Calculations on CsCl-type CsI [Pm-3m] (-1.2% biaxial strain in the (110) plane) with DFT (PBEsol) yield a strain energy of 1.167 meV/atom and a mean in-plane stress (negative in compression) of -0.342 GPa.

With EAM (force field), we obtain for MoTa [No. 65] ((001) biaxial strain, ε = +1.6%) a strain energy of 9.349 meV/atom and a mean in-plane stress (negative in compression) of 5.456 GPa.

With GFN1-xTB (tight binding), we obtain for fluorite-type nickel disilicide (uniaxially strained by +2.4% along [001]) a strain energy of -0.859 meV/atom and a σ (uniaxial, tension positive) of -0.506 GPa.

In experiments on CSTi2 (P63/mmc), the band gap is 0 eV (MAX phase, a metal, no gap). Calculations on H-phase CSTi$_2$ with DFT (PBEsol) yield a calculated energy gap of 0.00 eV.

With DFT-LDA, we obtain for SnHfO3 [R-3] (-1.5% biaxial strain in the (0001) plane) an orientationally averaged effective hole mass (harmonic average) of 0.517 m₀, a strain energy of 4.675 meV/atom and a mean in-plane stress (negative in compression) of -3.170 GPa.

Calculations on CdGeLa$_2$ [No. 38] (using the La$_2$CdPb cell parameters) with DFT (PBEsol) yield a density of states within about 0.2 eV of the Fermi energy of 1.302 states/eV per atom and an average electron speed at the Fermi level of 1.834 10⁵ m/s.

With PET-OMat-S+D3(BJ) (machine-learned potential), we obtain for ordered Na$_{0.5}$Li$_{2.5}$P [No. 156] an incompressibility of 42 GPa.

With DFT (PBE), we obtain for InVO$_4$ (indium orthovanadate) [No. 65] a calculated energy gap of 0.57 eV.

With DFT (PBEsol), we obtain for AlBNAs [R3m] a lowest ω$_{opt}$(Γ) (< 0 if imaginary) of 150.9 1/cm.

Calculations on CsMnSb [No. 129] with hybrid DFT (HSE06) yield a net spin moment of 0.00 μB/atom.

With DFT (PBEsol), we obtain for AgB$_2$H$_8$K [No. 156] a conduction-band effective mass of 0.75 m₀.

With PBE+D3(BJ), we obtain for ordered In$_{0.25}$Ga$_{0.75}$Se [No. 156] (uniaxially strained by -1.2% along [11$\bar{2}$0]) (remark: without LO-TO splitting) a top zone-centre optical mode of 298 1/cm.

Calculations on Ni$_3$Zn [No. 221] with MACE-MPA-0 (machine-learned potential) yield an incompressibility of 162 GPa.

Measurements on MgH2 (alpha, rutile type, P42/mnm) find a refractive index of 1.95 (at 589.3 nm, in the basal plane, optical measurement). With DFT (PBEsol), we obtain for cotunnite-type magnesium dihydride a lowest ω$_{opt}$(Γ) (< 0 if imaginary) of 132.4 1/cm, a relative permittivity ε$_r$ (electronic contribution, averaged over directions) of 5.995 and a n$_{avg}$ (long-wavelength limit, mean over directions) of 2.448.

With PET-OMat-S (machine-learned potential), we obtain for CaFeO2 [P4/mmm] a C44 of 21.82 GPa, a Hill-averaged Poisson ratio of 0.279, an aggregate compressional wave velocity V$_P$ of 6.357 km/s, a shear sound speed (polycrystalline) of 3.518 km/s and a Debye characteristic temperature from elastic data of 498.8 K.

With optB88-vdW, we obtain for SSeSn [No. 186] a formation enthalpy of -0.13 eV atom⁻¹.

With DFT (PBE), we obtain for As$_3$MoTa [No. 12] a shortest Mo–neighbor distance in the first coordination shell of 2.534 Å and a largest Mo–ligand distance in the first coordination shell of 2.626 Å.

Measurements on HfS3 (P21/m) find a = 5.092, b = 3.595, c = 8.967 Å (diffraction, on the paper's own axes). Measurements on unstrained HfS3 (P21/m) find a density of 5.7 g/cm³. Calculations on HfS$_3$ (hafnium trisulphide) [No. 11] ((001) biaxial strain, ε = +3%) with PBE+D3(BJ) yield a unit cell dimension a of 5.197 Å, a b-axis length of 3.680 Å, a cell length c of 8.725 Å, a ρ$_{calc}$ of 5.512 g cm⁻³, an avg. NN distance r$_{NN}$ of 2.337 Å and a shortest S–neighbor distance in the first coordination shell of 2.083 Å.

Calculations on Br$_3$Ge$_2$I$_3$Rb$_2$ [No. 8] with DFT (PBEsol) yield a conduction-band effective mass of 0.10 m₀.

Calculations on Mo3ReS8 [Pmm2] with GFN1-xTB (tight binding) (remark: doubtful: it relaxed to a cell whose proportions differ from the given one's by over 8%; without LO-TO splitting) yield a top zone-centre optical mode of 402 1/cm.

Calculations on SnGe5Si2 [P3m1] (P3m1 order with 10% unlike pairs) with SCAN yield an E − E(P3m1 order, 20% unlike pairs) of 0.275 meV/atom.

Calculations on AgCu [No. 123] with PET-OMAD-S (machine-learned potential) yield a C44 of 68.45 GPa, a Hill-averaged Poisson ratio of 0.355, an aggregate compressional wave velocity V$_P$ of 4.290 km/s, a shear sound speed (polycrystalline) of 2.032 km/s and a Debye characteristic temperature from elastic data of 282.2 K.

Calculations on Hf$_4$Mg$_3$O$_{12}$Sn [No. 204] with MACE-MPA-0 (machine-learned potential) yield a mean atomic volume of 12.1 Å³ per atom.

With PBE0@PBE, we obtain for Cd2SeTe [P3m1] (+3% biaxial strain in the (0001) plane, other dimensions held) a calculated direct gap E$_g$,dir of 1.458 eV.

Calculations on CaHf$_2$O$_6$Pb [No. 38] with DFT-LDA yield a conduction-band effective mass of 0.74 m₀.

In experiments on SrTiO3 (Pm-3m), the volume is 11.91 Å³/atom (diffraction). With revTPSS, we obtain for cubic SrTiO3 [Pm-3m] a mean atomic volume of 12.1 Å³ per atom.

With DFT (r2SCAN), we obtain for WP (tungsten monophosphide) [No. 194] a density of states within about 0.2 eV of the Fermi energy of 0.355 states/eV per atom and an average electron speed at the Fermi level of 7.144 10⁵ m/s.

With HSEsol, we obtain for Ge$_2$O$_6$SnTi [No. 38] a calculated direct gap E$_g$,dir of 2.948 eV.

Calculations on B1 scandium mononitride with PW91 yield a density of states within about 0.2 eV of the Fermi energy of 0.022 states/eV per atom.

In the lab, unstrained AgF6Sn (P-1) shows a volume of 14.73 Å³/atom (diffraction). Calculations on AgF$_6$Sn [No. 2] ((001) biaxial strain, ε = -3%) with SevenNet-l3i5 (machine-learned potential) (remark: doubtful: it relaxed to a cell whose proportions differ from the given one's by over 8%) yield a mean atomic volume of 15.8 Å³ per atom.

Calculations on ordered Nb$_{0.5}$Ta$_{0.5}$ [No. 65] with PET-MAD-S 1.6 (machine-learned potential) yield an incompressibility of 117 GPa.

Calculations on Fe$_9$PdPt$_2$ [No. 123] (+4.5% biaxial strain parallel to (100), zero out-of-plane strain) with EAM (force field) yield a strain energy of 44.05 meV/atom and a mean in-plane stress (negative in compression) of 11.85 GPa.